Computed values

LiZn2BS4 [Pmc21]
functional: r2SCAN
remark: no self-trapped carrier was found
stabilisation energy of the self-trapped hole relative to the delocalised hole: 0.00 eV

Ir$_3$GeSi$_2$ [Pnma], (010)-oriented surface
functional: r2SCAN
specific surface energy: 1.8 J m-2

Er$_2$ScNi$_2$ [R$\bar{3}$], $\mathrm{H_{i}}$ center
functional: r2SCAN
remark: 4f moments left out
binding energy of a single interstitial H atom: 1.01 eV
lattice volume expansion due to a single hydrogen interstitial: -2.0 Å^3
change in the cell's net magnetic moment due to a single hydrogen interstitial: 0.00 μB

Tm4Rh7Ge6 [Im-3m]
functional: r2SCAN
formation energy: -1.0 eV atom⁻¹

Sr$_5$Bi$_2$Te$_2$ [R3]
functional: r2SCANh
calculated VBM–CBM gap: 2.1 eV

Hf$_3$W$_2$(PO$_4$)$_6$ [R3]
functional: r2SCAN+U
theoretical density: 5.03 g/cm³
energy above the lowest-energy combination of other phases: 44 meV per atom

MgCd2Se3 [Cmc21]
functional: HSE06
calculated VBM–CBM gap: 2.3 eV

Ca$_2$Pd$_2$Ga [Immm]
functional: r2SCAN
formation energy: -0.8 eV atom⁻¹

ordered Na$_{1.5}$Li$_{1.5}$Sb [P3m1]
functional: HSE06 with spin-orbit coupling
calculated VBM–CBM gap: 1.2 eV

TiRu$_2$OsAl$_2$ [Cmmm]
functional: r2SCAN
net magnetization: 0.0 μB/atom

fcc Hg [Fm-3m], (111) surface
functional: r2SCAN
valence band maximum below the vacuum level: 4.8 eV

Zn2Al [I4/mmm]
functional: r2SCAN
average volume per atom: 15 A^3/atom

BeGeSi5N8 [Pm]
functional: r2SCAN
theoretical density: 3.71 g/cm³
cohesive energy of the solid: 5.61 eV atom⁻¹

calcium gadolinium aluminum oxide (CaGdAlO$_4$) [I4mm]
functional: r2SCAN
bulk modulus: 179 GPa

KBiWMoO8 [I-4]
functional: G0W0@r2SCAN (with r2SCAN's spin-orbit coupling added)
calculated min. direct gap (G0W0, incl. SOC): 4.51 eV
lowest direct bandgap relative to the fundamental bandgap (one-shot GW with spin-orbit interaction): 0.40 eV

KBa$_7$Hf$_8$N$_{16}$ [P4mm]
functional: r2SCAN
net magnetization: 0.0 μB/atom

LuHgHf$_2$N$_2$ [P6$_3$/mmc]
functional: r2SCAN
modulus of rigidity (G): 107 GPa
Young's modulus of elasticity: 265 GPa

Al$_3$Mo$_8$N$_{16}$ [R$\bar{3}$m]
functional: r2SCAN
bulk modulus: 307 GPa

fergusonite lutetium orthotantalate [C2/c]
functional: r2SCAN
theoretical density: 9.82 g/cm³
energy above the lowest-energy combination of other phases: -60 meV per atom
cohesive energy of the solid: 7.46 eV atom⁻¹
observed: LuTaO4 (phase not stated): density 9.75 g/cm³

sodium bismuth double tungstate (NaBiW$_2$O$_8$) [I$\bar{4}$]
functional: HSE06
calculated VBM–CBM gap: 4.2 eV
observed: NaBiW2O8 (alloy, I41/a): band gap 3.47 eV (optical absorption)

CuMnS$_2$ [R3m]
functional: r2SCAN
average volume per atom: 17 A^3/atom

Co$_4$AgSb$_{12}$ [Im$\bar{3}$]
functional: LDA
formation energy: -0.2 eV atom⁻¹

RuTeSe [P2$_1$3], (100)-oriented surface
functional: r2SCAN
valence band maximum below the vacuum level: 5.1 eV

Zn$_2$Mo$_3$O$_8$ [R$\bar{3}$m]
functional: HSE06
calculated smallest direct gap: 2.50 eV
calculated band gap in the presence of spin-orbit coupling: 2.47 eV
observed: Zn2Mo3O8 (P63mc): smallest direct gap 1.9 eV (single crystal, photoelectrochemical photocurrent spectrum), band gap 1.9 eV